We ran MACE-MPA-0 (machine-learned potential) on neutral antisite selenium on the sulfur sublattice in monoclinic ordered Hf0.75Zr0.25SiSe0.5S0.5 (space group Cm) (48-site supercell, all Δμ = 0 relative to the elemental phases) and found that its defect formation enthalpy ΔHf is 0.45 eV. We ran DFT-PBE on a neutral germanium vacancy defect in β-Ge3N4 (space group P6_3/m) (42 atoms per supercell) and found that its total magnetization of the cell is 4 Bohr magnetons. When trigonal HfZr2Se6 (space group P-3m1) is calculated with PBE+D3(BJ), the lattice constant a is 3.732 Å and the cell length c is 18.15 Å. We ran DFT-PBEsol on cubic WC (space group F-43m) and found that its DOS near EF (about ±0.4 eV) is 0.521 states/eV per atom. We ran DFT-PBE on trigonal Cd2ZnTe3 (space group P3m1) and found that its lattice constant a is 4.577 Å, its cell length c is 11.26 Å, its density is 5.470 g/cm3, its average nearest-neighbor distance ⟨dNN⟩ is 2.772 Å and its minimum interatomic distance is 2.677 Å. When a neutral tin vacancy defect in trigonal ordered Sn0.125Ge0.625Si0.25 (space group P3m1) (32-site supercell, all Δμ = 0 relative to the elemental phases) is calculated with DFT-PBEsol (remark: doubtful: it includes the strain energy of another functional's geometry), the defect formation enthalpy ΔHf is 2.15 eV. We ran PET-OMat-S+D3(BJ) (machine-learned potential) on a 2D slab of monoclinic TlGa3Ge4Te4 (space group Cm) (1-layer) and found that its cleaving energy is 0.32 J m-2. When the (11-20) surface plane of trigonal Al3NPAs (space group P3m1) (slab thickness = 5.5 Å) is calculated with DFT-r2SCAN, the calculated Eg is 0.98 eV. When a sheet of NbS2Cl2 (space group C2/m) (1 layer) is calculated with HSE06@PBE, the electron affinity χ is 3.44 eV. When a neutral zirconium vacancy defect in A15 Zr3Sn (32-site supercell, μ_Zr at the Zr-rich limit) is calculated with DFT-PBE (remark: doubtful: it includes the strain energy of another functional's geometry), the defect formation enthalpy ΔHf is 1.34 eV. When Co2FeSi (space group Fm-3m) is calculated with LDA (VWN), the maximum local spin moment is 2.667 Bohr magnetons. In experiments on it, the ordered moment is 2.6 μB (L2_1 full Heusler, for Fe, 300 K, XMCD at L2). We ran DFT-PBE on the (010) surface plane of orthorhombic Ga2AlN3 (space group Imm2) (slab thickness = 14.3 Å) and found that its average nearest-neighbor distance ⟨dNN⟩ is 1.907 Å, its film thickness (nucleus to nucleus) is 12.68 Å and its minimum interatomic distance is 1.854 Å. When a neutral aluminum vacancy defect in orthorhombic ordered Sc0.5Al0.5N (space group Pmmm) (+1.6% equibiaxial strain in (100) ∥ cubic {110}, supercell size: 64 atoms, pure elemental reservoirs) is calculated with SevenNet-0 (machine-learned potential), the defect formation enthalpy ΔHf is 2.99 eV. When the (110) surface plane of GaAs (slab thickness = 8.0 Å) is calculated with DFT-r2SCAN (remark: doubtful: it includes the strain energy of another functional's geometry), the surface energy σ is 0.71 J m-2. When the (110) surface of GaAs (F-43m) is measured, the surface energy is 0.76 J/m² (single crystal, (110) face, double cantilever beam). When a neutral Sb vacancy (next to 4 In) in In2AlSb3 (space group P3m1) (24-atom cell, from the pure elements) is calculated with PET-OMat-S (machine-learned potential), the defect formation enthalpy ΔHf is 1.99 eV. When a neutral selenium vacancy defect in trigonal ordered MoSSe0.5Te0.5 (space group P3m1) (24-site supercell, all Δμ = 0 relative to the elemental phases) is calculated with DFT (LDA), the defect formation enthalpy ΔHf is 3.15 eV. We ran DFT-PBE on copper replacing zinc in monoclinic Mg5ZnO6 (space group P2/m) (1 of 4 replaced) and found that its lattice constant a is 5.202 Å, its b-axis length is 3.023 Å, its cell length c is 7.380 Å, its avg. dopant–NN distance (6 neighbors) is 2.159 Å and its per-atom volume change ΔV/V0 is -0.100 %. When a neutral antimony vacancy defect (site 1 of 2) in hexagonal GeSb4Te7 (space group P-3m1) (36 atoms per supercell) is calculated with rev-vdW-DF2, the mean outward NN displacement Δr around the defect is -0.066 Å and the max. displacement of host atoms is 0.167 Å. We ran DFT-PBE on Ti substituting for Nb in Nb (space group Im-3m) (1 in 32) and found that its ΔE_sub is 0.06 eV. When oxygen replacing nitrogen (next to 2 Al and 4 Ga) in tetragonal Al2GaN3 (space group I4/mmm) (1 of 15 replaced) is calculated with RPBE (remark: doubtful: it includes the strain energy of another functional's geometry), the ΔE_sub is -1.04 eV. When antifluorite Na2Se (space group Fm-3m) is calculated with MS2 (remark: doubtful: it includes the strain energy of another functional's geometry), the enthalpy of formation is -1.14 eV per atom. When it is measured, the formation enthalpy is -342 kJ/mol (298 K, thermochemical tables). When a 2D slab of monoclinic HfS3 (space group P2_1/m) (1-layer) is calculated with optB86b-vdW (remark: doubtful: it includes the strain energy of another functional's geometry), the enthalpy of formation is -1.35 eV per atom. We ran DFT-PBEsol on the (110) surface plane of chalcopyrite AgAlSe2 (slab thickness = 6.3 Å) and found that its electron affinity χ is 4.56 eV. When phosphorus replacing germanium in orthorhombic ordered Ge0.25Si0.75 (space group Pmma) (25% P doping) is calculated with DFT-r2SCAN, the lattice constant a is 3.864 Å, the b-axis length is 3.860 Å, the cell length c is 10.84 Å, the avg. dopant–NN distance (4 neighbors) is 2.330 Å and the per-atom volume change ΔV/V0 is -2.293 %.